| Compound | Space group | lab value | Method | Remark | Elastic Debye temperature [K] |
|---|---|---|---|---|---|
| HfZrAl | P63/mmc | - | r2SCAN meta-GGA | - | 338.2 |
| LaSi | Cmcm | LaSi (Pnma): Debye temperature 317 K (ceramic, calorimetric, heat capacity) | r2SCAN meta-GGA | - | 326.1 |
| Ru2Rh3Pt2 | C2/m | - | DFT (PBEsol) | - | 463.8 |
| Sc3SeSi | P21/m | - | DFT (PBEsol) | - | 393.6 |
| ordered Hf0.5Ti1.5Ga | Pmc21 | - | DFT (PBEsol) | - | 349.1 |
| Ti2CoNiGe2 | Pmc21 | - | PET-OMat-S (machine-learned potential) | - | 444.0 |
| Ag5SSe2 | Imm2 | - | DFT (PBEsol) | - | 152.9 |
| Cl3FRb2V | Immm | - | DFT (PBEsol) | not the ground state | 227.7 |
| Cd4MgY2 | C2/m | - | PET-MAD-S 1.6 (machine-learned potential) | - | 223.3 |
| AuHf2NZr | P4/mmm | - | PET-OMat-S (machine-learned potential) | - | 305.8 |
| Pb4SSnTe4 | Cm | - | DFT (PBEsol) | - | 194.6 |
| CuNaS4SnZn | I-4 | - | PET-MAD-S 1.6 (machine-learned potential) | - | 262.1 |